Calculated properties

We ran r2SCANh on K₃BiAs₆Se₁₂ in No. 147 and found that its calculated bandgap is 2.2 eV.
We ran DFT (LDA) on the Sc-Pt-Ga compound ScPt₂Ga in No. 63 and found that its calculated bandgap is 0.0 eV.
When the Ti-Pd-Sn compound Ti₆PdSn in No. 143 is calculated with r2SCAN+D3(BJ), the calculated bandgap is 0.0 eV.
We ran DD-r2SCANH on C₂₇H₂₂N₂O in No. 2 (under 1 GPa pressure) and found that its calculated bandgap is 3.4 eV.
We ran vdW-DF-cx on La2NiIn4Ge2 in I4/mmm and found that its calculated bandgap is 0.0 eV.
When AuRhSe2 in P63/mmc (+4.5% shear strain between [0001] and [11-20]) is calculated with WC (remark: doubtful: the gap is so narrow that the bands may be crossed or inverted), the calculated bandgap is 0.1 eV.
We ran MN12-SX on KNa2YCl6 in R3 (+1.5% biaxial strain in the (0001) plane) and found that its calculated bandgap is 6.1 eV.
We ran r2SCAN+SOC on VAu in P4/mmm (remark: not the ground state; doubtful) and found that its calculated bandgap is 0.0 eV.
When Rh₂Al₂Si (rhodium aluminum silicide) in No. 164 (constrained to the Co₂Al₂Si lattice) is calculated with hybrid DFT (HSE06), the calculated bandgap is 0.0 eV.
We ran MS2 on In₃GaN₂As₂ in No. 8 and found that its calculated bandgap is 0.0 eV.
When gamma-Li₃PO₄ (under biaxial strain of +3% in the (010) plane, other dimensions fixed) is calculated with hybrid DFT (HSE06), the calculated bandgap is 7.5 eV. Measurements on unstrained Li3PO4 (Pnma) find an optical gap of 8.16 eV (single crystal, 293 K, optical absorption edge at K = 100 cm-1).
When the Ru-Ag-Cu compound Ru₂AgCu₃ in No. 38 (ε_[001] = +3%, uniaxial) is calculated with hybrid DFT (HSE06), the calculated bandgap is 0.0 eV.
We ran hybrid DFT (HSE06) on AlGa₄NP₄ in No. 1 and found that its calculated bandgap is 2.4 eV.
When GeSc2Te4 in I-4 is calculated with WC, the calculated bandgap is 0.5 eV.
When CoNi₇B₄ (cobalt nickel boride) in No. 38 (ε_[001] = +2%, uniaxial) is calculated with SOGGA, the calculated bandgap is 0.0 eV.
When Cu₃AsS₄ in No. 42 is calculated with WC, the calculated bandgap is 0.0 eV. As measured, Cu3AsS4 (Pmn21) has a band gap of 1.36 eV.